Calculations on rhombohedral Al8U3Th [R3m] with DFT (r2SCAN) yield a total magnetic moment per atom of 0.32 μB per atom.
Calculations on tetragonal BiOCl with r2SCAN+D4 yield a volume of 18.7 Å3/atom. When it is measured, the volume is 18.52 Å³/atom (diffraction).
With VASP (PBE, initial state), we obtain for a +1.5% strained surface of HO–Si–O–Si(O)(O)–CH3 dimers a shift in 2p binding energy of the Si atom on the left of 0.84 eV and a right-atom Si 2p core level shift of 1.18 eV.
With our DFT code (PBEsol), we obtain for Si: the Si(001) surface with 3 O added, structure 8141e1 an E − E_initial of -0.73 eV.
Calculations on the (111) surface of SmRu2 [Fd-3m] with RPBE (remark: on (111), nearest to Ru) yield a DFT-RPBE N2 dissociation barrier relative to the adsorbed molecule of 0.74 eV and a RPBE dissociative adsorption energy of N2 (adjacent fragments) of -0.65 eV.
With DFT (r2SCAN), we obtain for rhombohedral KTaB2O6 [R-3] a total magnetic moment per atom of 0.00 μB per atom.
Calculations on tetragonal Bi2Ga5Zr2Hf(001) surface [I4/mmm] with DFT (r2SCAN) yield a work function φ of 4.43 eV.
Calculations on BaMgCu4 [P6/mmm] with DFT (PBE) yield a total magnetic moment per atom of 0.00 μB per atom.